Simulation summary

- CuGa2Rh4Y (space group No. 123): PET-OMAD-S (machine-learned potential) lowest optical phonon at the zone centre (negative if imaginary) 92.96 cm⁻¹
- AsMn2 (space group No. 129): PET-OMat-S (machine-learned potential) formation energy -0.19 eV/atom
- MgIn2SnN4 (space group I-42m): RPA@r2SCAN formation energy -0.25 eV/atom
- GeInRu3Si (space group No. 139): DFT-LDA calculated band gap 0.00 eV
- BiSSbTe2 (space group No. 8), -1% uniaxial deformation along [010]: PBEsol+D3 calculated band gap 0.41 eV
- B4P2AsSb (space group P3m1): GFN1-xTB (tight binding) lowest optical phonon at the zone centre (negative if imaginary) 80.40 cm⁻¹
- CdHgSeTe (space group Pm): hybrid DFT (HSE06) formation energy -0.47 eV/atom
- S3Se7TiZr4 (space group No. 156): HSE12s calculated smallest direct gap 1.069 eV
- InGaSb (space group P63/mmc): WC density of states within about 0.4 eV of the Fermi level 0.392 states/eV per atom
- GeSi4Sn (space group No. 119), applied [110]–[001] shear of +1.2%: DFT (PBEsol) energy relative to the unstrained cell 0.611 meV/atom, shear stress 0.725 GPa
- BaSnZn (space group No. 194): DFT (r2SCAN) (remark: doubtful) resistivity from phonons at 300 K (in the basal plane) 58.44 μΩ cm, resistivity from phonons at 300 K (along c) 200.1 μΩ cm, electron-phonon coupling constant λ 0.131, electrons' mean free path at 300 K 13.55 nm
- Br2Cl6I3Sb (space group No. 2): HSE06+D3(BJ) calculated smallest direct gap 2.214 eV
- S2Se2TiW (space group No. 187): GFN1-xTB (tight binding) lowest optical phonon at the zone centre (negative if imaginary) 15.83 cm⁻¹
- MoP2 (space group No. 36), +1% (100) biaxial strain: hybrid DFT (HSE06) calculated band gap 0.00 eV; vs experiment: unstrained MoP2 (orthorhombic Cmc21): band gap = 0 eV (metallic, no gap)
- Mo2NbSe2Te4 (space group No. 156): hybrid DFT (HSE06) calculated band gap 0.00 eV
- NbO4Sb (space group No. 36): hybrid DFT (HSE06) formation energy -2.10 eV/atom